Computed values

YLa3O in Pm-3m, #221 by HSE06 → formation energy -1.15 eV per atom
ZrTaCo in Fmmm by r2SCAN → formation energy -0.16 eV per atom
Cu2CdGeSe2S2 in Fmm2, #42, 1/1 superlattice by HSE06 → formation energy -0.49 eV per atom
LiAuP2 in Cc, #9 by MACE-MPA-0 (machine-learned potential) → formation energy -0.34 eV per atom
Ca2MgBeSb2H2 in P3m1, 3 + 3 superlattice by TM → formation energy -0.55 eV per atom
VCr2 in Fd-3m, #227 by PBEsol → formation energy 0.05 eV per atom
TaPdPtNi in P4/mmm, #123, 2/2 superlattice by PBEsol → formation energy -0.56 eV per atom
ZrNb2Mn in P4/mmm, #123 by MACE-MPA-0 (machine-learned potential) → formation energy 0.01 eV per atom
Cu2Ni2InSb in Imm2, #44, 1/1 superlattice by MACE-MPA-0 (machine-learned potential) → formation energy 0.04 eV per atom
Ti6SnPb in P-3, #147, 3/3 superlattice by rMS-RPBEl (remark: doubtful: it includes the strain energy of another functional's geometry) → formation energy -0.24 eV per atom
KSbSTe in P2_1/m, #11 by MACE-MPA-0 (machine-learned potential) → formation energy -0.61 eV per atom
HfZrZnN in C2/m, #12, 2/2 superlattice by PET-OMat-S (machine-learned potential) → formation energy -1.08 eV per atom
cubic perovskite BaNbO3 by rSCAN (remark: doubtful: it includes the strain energy of another functional's geometry) → formation energy -3.17 eV per atom
Cd2C3 in C2/m, #12 by r2SCAN → formation energy 0.77 eV per atom
YRh in P6_3/mmc, #194 by RPA@r2SCAN → formation energy -0.73 eV per atom; vs experimental value: YRh (Pm-3m): formation enthalpy -152 kJ/mol, or -0.789 eV/atom
MnCo3Ga4 in P4/mmm, #123 by PET-OMat-S (machine-learned potential) → formation energy -0.23 eV per atom
Hf3Zr3Pt4Ni2 in P-1, #2, 2/2 superlattice by HSE06 → formation energy -0.99 eV per atom
Sc2Cu4Al3Ga3 in P6/mmm, 1 + 1 superlattice by PET-OMAD-S (machine-learned potential) → formation energy -0.34 eV per atom
La2Pt2CuAuZn4 in P-4m2, #115, 1/1 superlattice by r2SCAN → formation energy -0.68 eV per atom
KZrO3 in C2/m, #12 by r2SCAN → formation energy -2.73 eV per atom
Ta4ReWCr2 in Pmm2, #25 by HSE06 → formation energy 0.05 eV per atom
MgRuZn in Amm2, #38 by PBEsol → formation energy 0.05 eV per atom
Li4ReWS6 in R-3, #148, 1/1 superlattice by PBEsol → formation energy -0.83 eV per atom
HfZrTeSe in Pm, #6, 1/1 superlattice by optB86b-vdW (remark: doubtful: it includes the strain energy of another functional's geometry) → formation energy -0.97 eV per atom